When CoPt (P4/mmm) is measured, the ordered moment is 1.7 μB (for Co, on a powder).
Q: What does rSCAN give for L10 CoPt (P4/mmm) (+1.5% biaxial strain in the (001) plane)?
A: The density of states within about 0.2 eV of the Fermi energy is 0.824 states/eV per atom, the avg. Fermi velocity v_F is 4.239 10⁵ m/s, the spin polarization near the Fermi level is -64.96 %, the maximum spin magnetic moment on a single atom is 2.172 μ_B, the elastic strain energy is 6.505 meV atom⁻¹ and the average of the two in-plane principal stresses (tension taken as positive) is 4.860 GPa.